[r²SCAN] hexagonal Hf-Pd compound Hf₃Pd [No. 194], at 5 GPa: DOS near EF (about ±0.2 eV) = 0.984 states/eV per atom
[GGA-PBEsol] tetragonal In₅PAs₄ [No. 82], -1% biaxial strain in the (001) plane: length of lattice vector a = 9.461 Å, c lattice constant = 6.113 Å, crystal density = 5.491 g/cm^3, nearest-neighbor distance averaged over all atoms = 2.586 Å, shortest As nearest-neighbour distance = 2.623 Å, longest As bond length in the first coordination shell = 2.629 Å
[LDA] rhombohedral indium aluminum oxide (In₃AlO₆) [No. 146], +1.6% biaxial strain in the (0001) plane: electron effective mass m* = 0.17 m₀
[GGA-PBEsol] tetragonal Pb₃S₂Se [No. 139], +2.4% biaxial strain in the (001) plane: electron effective mass m* = 0.15 m₀
[LDA] Au: average volume per atom = 17 Å3/atom; vs measured: volume = 16.96 Å³/atom (diffraction)
[MACE-MPA-0 (machine-learned potential)] orthorhombic scandium lead tantalum oxide (ScPb₂TaO₆) [No. 25]: lowest zone-centre optic mode frequency (negative when imaginary) = -75.14 cm⁻¹
[GGA-PBE] orthorhombic hafnium zirconium titanium oxide (Hf₂ZrTiO₈) [No. 25], +1% biaxial strain in the (001) plane: harmonic average of the effective mass of holes over crystal directions = 2.721 m₀, strain energy per atom = 1.168 meV per atom, mean in-plane stress σ∥ (positive = tensile) = 0.981 GPa
[GGA-PBE] tetragonal lead iron tantalum oxide (Pb₂FeTaO₆) [No. 123], +2% biaxial strain in the (100) plane, other dimensions held: DOS near EF (about ±0.2 eV) = 0.251 states/eV per atom, DOS spin polarization near EF = -55.52 %, maximum site-projected spin moment = 3.608 μ_B, strain energy per atom = 9.694 meV per atom, mean in-plane stress σ∥ (positive = tensile) = 6.064 GPa; vs measured: unstrained Pb2FeTaO6 (alloy, R3m): ordered moment = 3.08 μB (for Fe, 10 K, neutron powder diffraction)
[GFN1-xTB (tight binding)] hexagonal SiGe [No. 194]: single-crystal elastic constant C44 = 33.08 GPa, Poisson's ratio (Voigt–Reuss–Hill average) = 0.319, vL (polycrystal) = 5.962 km/s, transverse sound velocity vt of the polycrystalline aggregate = 3.072 km/s, elastic-constant Debye temperature TD = 386.4 K
[GGA-PBE] tetragonal Be₁₂Ti, +2.25% biaxial strain in the (100) plane (remark: doubtful): strain energy per atom = 8.840 meV per atom
[GGA-PBEsol] orthorhombic titanium zirconium nitride (Ti₃ZrN₂) [No. 38], at 15 GPa: average volume per atom = 12 Å3/atom
[HSE] Zn4GeSiO8 [I-4]: computed bandgap = 4.1 eV
[MACE-MPA-0 (machine-learned potential)] tetragonal Zr₂HfCN₂ [No. 139]: K0 = 266 GPa
[GGA-PBEsol] rhombohedral Mn₃TeO₆ [No. 148], +1% uniaxial strain along [11-20], other dimensions held: net spin moment = 1.5 μ_B/atom
[HSE] tetragonal Li₄ZrTiSi₂O₁₀ [No. 99]: computed bandgap = 5.2 eV
[LDA+SOC] TaWS3Se [P3m1], +2% biaxial strain in the (0001) plane: DOS near EF (about ±0.2 eV) = 0.398 states/eV per atom